{"formula": "orthorhombic O7Sn2Sr3", "sg": "Cmcm, #63", "case": "As_O center (site 1 of 4), sublattice concentration 1/28", "xc": "AM05", "remark": "doubtful", "calculated widest gap near the Fermi level [eV]": 0.670}
{"formula": "trigonal F6GaNaSn", "sg": "P312, #149", "case": "v_F^{0} center, calculated in a cell of 27 atoms", "xc": "HSE06 hybrid DFT", "calculated widest gap near the Fermi level [eV]": 1.945, "calculated gap between filled and empty levels [eV]": 1.653, "net spin moment of the cell [μB]": 1, "largest spin moment on one atom [μB]": 0.171}
{"formula": "cubic Br6Cs2Mn", "sg": "Fm-3m, #225", "xc": "B1WC", "remark": "doubtful", "calculated widest gap near the Fermi level [eV]": 1.417}
{"formula": "trigonal Pb3S4Se2Sn3", "sg": "P3m1, #156", "case": "v_Pb^{0} center (site 1 of 3), calculated in a cell of 36 atoms", "xc": "N12", "remark": "doubtful: the cells may differ in a second way, such as a distortion that only some of them made, so their differences needn't come from the stated change", "calculated widest gap near the Fermi level [eV]": 0.362, "calculated gap between filled and empty levels [eV]": 0.000}
{"formula": "monoclinic I3NbSe", "sg": "C2/c, #15", "case": "S_Se center, sublattice concentration 1/8", "xc": "HISS", "calculated widest gap near the Fermi level [eV]": 1.925, "calculated gap between filled and empty levels [eV]": 1.925}
{"formula": "tetragonal yttrium niobate", "sg": "I4_1/a, #88", "case": "Ir_Nb center, sublattice concentration 1/8", "measured": "undoped YNbO4 (monoclinic fergusonite, C2/c): band gap 4.55 eV (powder, UV-vis diffuse reflectance)", "xc": "r2SCAN meta-GGA", "calculated widest gap near the Fermi level [eV]": 1.552, "calculated gap between filled and empty levels [eV]": 1.552}
{"formula": "monoclinic AlRb6Sb3", "sg": "P2_1/m, #11", "xc": "HSE06 hybrid DFT", "calculated widest gap near the Fermi level [eV]": 0.885, "calculated gap between filled and empty levels [eV]": 0.885}
{"formula": "monoclinic Ba2Bi2O2Se3", "sg": "C2/m, #12", "case": "Mg_Bi center, sublattice concentration 1/6", "xc": "HSE06 hybrid DFT", "calculated widest gap near the Fermi level [eV]": 2.170, "calculated gap between filled and empty levels [eV]": 0.000}
{"formula": "trigonal Al3Ga2InP6", "sg": "P3m1, #156", "xc": "DD-r2SCANH", "calculated widest gap near the Fermi level [eV]": 2.162, "calculated gap between filled and empty levels [eV]": 2.162}
{"formula": "BaCa2ZnSe4", "sg": "Cmcm", "case": "neutral Se vacancy (next to 4 Ca), 32-atom cell", "xc": "r2SCAN+rVV10", "remark": "doubtful: the moment doesn't fit the electron count, so bands are partly filled on this k-mesh", "calculated widest gap near the Fermi level [eV]": 1.356, "calculated gap between filled and empty levels [eV]": 0.000}
{"formula": "tetragonal GeS5Sr4", "sg": "I4, #79", "case": "S_Ge^{0} center, calculated in a cell of 40 atoms", "xc": "HSE06 hybrid DFT", "calculated widest gap near the Fermi level [eV]": 2.434, "calculated gap between filled and empty levels [eV]": 2.434}
{"formula": "magnesium metasilicate post-perovskite", "case": "Cr_Si center, 8.33% Cr substitution", "measured": "undoped MgSiO3 (enstatite, Pbca): band gap 8.8 eV (300 K, normal-incidence specular reflectance)", "xc": "HSE06 hybrid DFT", "calculated widest gap near the Fermi level [eV]": 2.664, "calculated gap between filled and empty levels [eV]": 2.664, "net spin moment of the cell [μB]": 2, "largest spin moment on one atom [μB]": 1.800}
{"formula": "tetragonal SrHfO3", "sg": "I4/mcm", "case": "Mn substituting for Hf, 1 in 6", "measured": "undoped SrHfO3 (cubic perovskite, Pm-3m): band gap 6.1 eV", "xc": "DFT (PBEsol)", "calculated widest gap near the Fermi level [eV]": 1.483, "calculated gap between filled and empty levels [eV]": 1.483}
{"formula": "hexagonal cadmium telluride", "case": "Zn_Cd center, sublattice concentration 1/18", "measured": "CdTe (P63mc): band gap 1.47 eV (film, UV-Vis absorption)", "xc": "RS-DDH", "calculated widest gap near the Fermi level [eV]": 1.625, "calculated gap between filled and empty levels [eV]": 1.625}
{"formula": "orthorhombic strontium orthostannate", "sg": "Cmce, #64", "case": "Ga_Sn center, sublattice concentration 1/4", "measured": "undoped Sr2SnO4 (Cmce): optical gap 4.6 eV (roughly, at an unstated temperature, by optical absorption)", "xc": "AM05", "calculated widest gap near the Fermi level [eV]": 3.088, "calculated gap between filled and empty levels [eV]": 0.000}
{"formula": "CsC2N2I3", "sg": "Pmmn", "case": "O substituting for N, 1 in 8", "xc": "HSE06 hybrid DFT", "calculated widest gap near the Fermi level [eV]": 1.989, "calculated gap between filled and empty levels [eV]": 1.559, "net spin moment of the cell [μB]": 1, "largest spin moment on one atom [μB]": 0.399}
{"formula": "orthorhombic BiIrO8Sc2", "sg": "Cmmm, #65", "case": "F_i^{0} center, calculated in a cell of 24 atoms", "xc": "HSE06 hybrid DFT", "remark": "not the ground state", "calculated widest gap near the Fermi level [eV]": 0.421, "calculated gap between filled and empty levels [eV]": 0.000, "net spin moment of the cell [μB]": 3, "largest spin moment on one atom [μB]": 0.928}
{"formula": "rhombohedral lanthanum aluminum oxide", "sg": "R-3c, #167", "case": "Nb_La center, sublattice concentration 1/8", "measured": "undoped LaAlO3 (R-3c): band gap 5.6 eV (single crystal, optical measurement)", "xc": "HSE06 hybrid DFT", "calculated widest gap near the Fermi level [eV]": 2.845, "calculated gap between filled and empty levels [eV]": 2.156, "net spin moment of the cell [μB]": 2, "largest spin moment on one atom [μB]": 1.258}
{"formula": "MgZn3S4", "sg": "Pmm2", "measured": "Zn0.75Mg0.25S (alloy, P63mc): band gap 3.95 eV (film, 300 K, optical transmission)", "xc": "RS-DDH", "calculated widest gap near the Fermi level [eV]": 3.781, "calculated gap between filled and empty levels [eV]": 3.781}
{"formula": "monoclinic LiO6RuSc2", "sg": "P2_1/c, #14", "case": "Zr_Sc center, sublattice concentration 1/8", "xc": "HSEsol", "remark": "not the ground state; doubtful", "calculated widest gap near the Fermi level [eV]": 1.103}
{"formula": "tetragonal CsH4KPd", "sg": "I-4m2, #119", "case": "H_i^{0} center, calculated in a cell of 56 atoms", "xc": "HSE06 hybrid DFT", "calculated widest gap near the Fermi level [eV]": 1.847, "calculated gap between filled and empty levels [eV]": 1.847, "net spin moment of the cell [μB]": 1, "largest spin moment on one atom [μB]": 0.206}
{"formula": "double perovskite strontium aluminum tantalate", "sg": "Fm-3m, #225", "case": "Se_O center, sublattice concentration 1/24", "xc": "HSE06 hybrid DFT", "calculated widest gap near the Fermi level [eV]": 4.620, "calculated gap between filled and empty levels [eV]": 4.620}
{"formula": "kesterite CZGS", "case": "Au_Ge center, sublattice concentration 1/5", "measured": "undoped Cu2ZnGeS4 (I-4): band gap 2.11 eV (10 K, optical transmission)", "xc": "HSE06 hybrid DFT", "calculated widest gap near the Fermi level [eV]": 1.351, "calculated gap between filled and empty levels [eV]": 0.000}
{"formula": "monoclinic Mg3S5Se3Zn5", "sg": "Pm, #6", "xc": "HSE06 hybrid DFT", "calculated widest gap near the Fermi level [eV]": 2.898, "calculated gap between filled and empty levels [eV]": 2.898}
{"formula": "orthorhombic MgO2Zn", "sg": "C222, #21", "measured": "Mg0.5Zn0.5O (alloy): band gap 4.5 eV (film)", "xc": "DD-r2SCANH", "calculated widest gap near the Fermi level [eV]": 5.164, "calculated gap between filled and empty levels [eV]": 5.164}
{"formula": "tetragonal zinc titanium nitride", "sg": "I-42d, #122", "case": "C_N center, sublattice concentration 1/16", "xc": "HSE06 hybrid DFT", "calculated widest gap near the Fermi level [eV]": 1.290, "calculated gap between filled and empty levels [eV]": 1.290, "net spin moment of the cell [μB]": 1, "largest spin moment on one atom [μB]": 0.426}
{"formula": "rhombohedral AsClSr2", "sg": "R-3m, #166", "xc": "DFT (PBEsol)", "calculated widest gap near the Fermi level [eV]": 1.221, "calculated gap between filled and empty levels [eV]": 1.221}
{"formula": "rhombohedral Ba2BiO6Ta", "case": "Nb_Ba center, sublattice concentration 1/6", "measured": "Ba2BiO6Ta (R-3): band gap 3.2 eV (film, 40 nm, optical absorption)", "xc": "r2SCAN meta-GGA", "calculated widest gap near the Fermi level [eV]": 1.065, "calculated gap between filled and empty levels [eV]": 0.433}
{"formula": "monoclinic strontium dialuminate", "sg": "C2/c, #15", "case": "Se_O center (site 4 of 4), sublattice concentration 1/14", "measured": "SrAl4O7 (C2/c): optical gap 5.11 eV (powder, doped with 15% Dy3+, combustion synthesis, UV absorption)", "xc": "DFT (PBEsol)", "calculated widest gap near the Fermi level [eV]": 3.156, "calculated gap between filled and empty levels [eV]": 3.156}
{"formula": "monoclinic Al2Ca3P4", "sg": "C2/c, #15", "case": "Zn_Al center, sublattice concentration 1/8", "xc": "HSE06 hybrid DFT", "calculated widest gap near the Fermi level [eV]": 1.764, "calculated gap between filled and empty levels [eV]": 0.000}
{"formula": "Zn7S5SeTe", "sg": "R3m", "xc": "r2SCAN meta-GGA", "calculated widest gap near the Fermi level [eV]": 0.718, "calculated gap between filled and empty levels [eV]": 0.718}
{"formula": "rhombohedral Mn2O6SnZn", "sg": "R3, #146", "case": "v_Mn^{0} center (site 1 of 2), calculated in a cell of 40 atoms", "xc": "BLYP", "calculated widest gap near the Fermi level [eV]": 0.321, "calculated gap between filled and empty levels [eV]": 0.000}